DFT results

When Mo₅Nb in C2/m is calculated with PET-OMAD-S (machine-learned potential), the atomic volume is 15.6 Å³/atom.
We ran MACE-MPA-0 (machine-learned potential) on ordered Ni₅Al₀.₅In₂.₅ in Immm and found that its atomic volume is 14.0 Å³/atom.
When ordered Co₅Mo₀.₅W₀.₅Si₄ in I4/mmm is calculated with PBEsol, the atomic volume is 10.8 Å³/atom.
We ran HSE06 on Ru2Rh3Pt2 in C2/m and found that its atomic volume is 13.8 Å³/atom.
When CuYSrSeTe₂ in Cmcm is calculated with PET-OMat-S+D3(BJ) (machine-learned potential), the atomic volume is 26.3 Å³/atom.
When W₂MoNb in Imm2 is calculated with r²SCAN, the atomic volume is 16.3 Å³/atom.
When In₅N₂P₃ in Cm is calculated with SevenNet-l3i5 (machine-learned potential), the atomic volume is 21.3 Å³/atom.
We ran PET-OMAD-S+D3(BJ) (machine-learned potential) on ordered CdI₁.₂₅Br₀.₇₅ in Pm and found that its atomic volume is 30.4 Å³/atom.
We ran r²SCAN+D3(BJ) on RhAg₂I₆ in R3̄ and found that its atomic volume is 31.9 Å³/atom.
When NiCu₃Te₄ in P4̄3m is calculated with AM05, the atomic volume is 22.8 Å³/atom.
We ran PET-OMat-S (machine-learned potential) on Ir₄YGe₆ in I4̄2m and found that its atomic volume is 18.2 Å³/atom.
When PtTa in Cmcm is calculated with PBEsol, the atomic volume is 16.3 Å³/atom.
We ran PBEsol on AlPd₆Ba₂Sb in R3̄m and found that its atomic volume is 22.8 Å³/atom.
We ran PET-OMat-S (machine-learned potential) on ThCs₂I₄Br₂ in I4/mmm and found that its atomic volume is 49.7 Å³/atom.
We ran SevenNet-l3i5 (machine-learned potential) on CaRh2GaSi in I4mm and found that its atomic volume is 17.8 Å³/atom.
We ran r²SCAN on BaS (barium sulphide) in P6₃/mmc and found that its atomic volume is 32.6 Å³/atom. Experiment gives BaS (Fm-3m) a volume of 32.58 Å³/atom (diffraction).
We ran PET-OMAD-S (machine-learned potential) on KAlSeTe in I212121 and found that its atomic volume is 31.9 Å³/atom.
When AgPtPdIrO₆ in R3 is calculated with r²SCAN, the atomic volume is 11.7 Å³/atom.
When WTe₂ (tungsten telluride) in Pnma is calculated with r²SCAN+D3(BJ), the atomic volume is 26.1 Å³/atom.
When AuSrP in I4₁md is calculated with MACE-MPA-0 (machine-learned potential), the atomic volume is 23.6 Å³/atom.
We ran PBEsol on InGa₃As₃Bi in Cm and found that its atomic volume is 26.1 Å³/atom.
We ran PBEsol on ZnCdMgSeS₂ in C2 and found that its atomic volume is 23.2 Å³/atom.
When Ca2IrPdN2 in Pmmm is calculated with r²SCAN, the atomic volume is 16.7 Å³/atom.
When Cu₂RhTi in I4/mmm is calculated with WC, the atomic volume is 12.9 Å³/atom.
We ran HSE06 on ZnAuSr in Pnma and found that its atomic volume is 24.4 Å³/atom.
We ran r²SCAN+D3(BJ) on V₂CdCaO₇ in C2 and found that its atomic volume is 14.2 Å³/atom.
We ran PET-OMat-S (machine-learned potential) on ordered ZrSn₀.₁₂₅Si₀.₃₇₅Ge₀.₅ in Cm and found that its atomic volume is 19.1 Å³/atom.
We ran r²SCAN on KScRu2O6 in Imm2 and found that its atomic volume is 11.4 Å³/atom.
We ran PBEsol on InCuCoSb in Pmn2₁ and found that its atomic volume is 16.3 Å³/atom.
When Cd8Te3Se4S in P3m1 is calculated with Stillinger-Weber (force field), the atomic volume is 29.5 Å³/atom.
When ordered ZrSe₀.₇₅Te₁.₂₅ in Pm is calculated with r²SCAN+D3(BJ), the atomic volume is 29.0 Å³/atom.
When ZrKF₅ in Immm is calculated with r²SCAN+D3(BJ)-ATM, the atomic volume is 20.0 Å³/atom. When ZrKF5 (P-1) is measured, the volume is 13.64 Å³/atom (293 K, diffraction).